Computed values

chalcopyrite MgSiP₂ was studied in PBE, where its formation enthalpy equals -0.4 eV/atom.
A (0001)-oriented slab of Al (approximately 7 Å thick, with Co on the outermost Al sites) was studied in PBEsol, where its spin polarisation near the Fermi level equals -64.84 %.
the TiSiC₂ (112̄0) surface (P3m1, no. 156) (film thickness 4.9 Å) was studied in PBEsol, where its VBM depth below vacuum equals 4.3 eV.
Within PBE+D3(BJ), PtS₂ (P3̄m1, no. 164) is found to have a mean atomic volume of 17 Å^3/atom. Measurements on it find a volume of 18.26 Å³/atom (diffraction).
Al3GaSb4 (P-43m) was studied in PET-OMAD-S (machine-learned potential), where its mean atomic volume equals 29 Å^3/atom.
A 2D form of monoclinic InSe (3L) was studied in r2SCAN+D3(BJ), where its cleaving energy equals 0.4 J/m2.
A 2D form of HfS₃ (P2₁/m, no. 11) (1L nanosheet) was studied in LDA, where its CBM effective mass equals 0.41 m0.
A 2D form of MnS₂ (P1̄, no. 2) (2L) was studied in PBE+D3(BJ), where its VBM depth below vacuum equals 5.6 eV.
Within PBEsol, the (0001) surface of Ce2O3 (P-3m1) (5.9 Å film) is found to have a vacuum work function of 2.6 eV. In the lab, Ce2O3 (phase not stated) shows a work function of 3.21 eV (1700 K, effective work function, thermionic emission).
Within PET-MAD-S 1.6+D3(BJ) (machine-learned potential), Ge incorporated on the Si sublattice (Ge_Si) (site 2 of 3) in ordered Sn₀.₂₅Si₀.₇₅C (P3m1, no. 156) (sublattice concentration 1/12) is found to have a substitution energy E_sub of 1.2 eV.
Si incorporated on the Ga sublattice (Si_Ga) (next to 1 In and 3 Se) in Ga₂In₂Se₃Te (P3m1, no. 156) (sublattice concentration 1/8) was studied in PBE0 (remark: doubtful), where its M_tot per cell equals 0.500 μB and its largest single-site spin moment (m_max) equals 0.031 μB.
Within PBE, Ga substituting for Sn (site 3 of 3) in Ni2Au2In3Sn3 (P3m1) (11.1% Ga) is found to have an average DOS within approximately ±0.4 eV of the Fermi level of 0.360 states/eV per atom.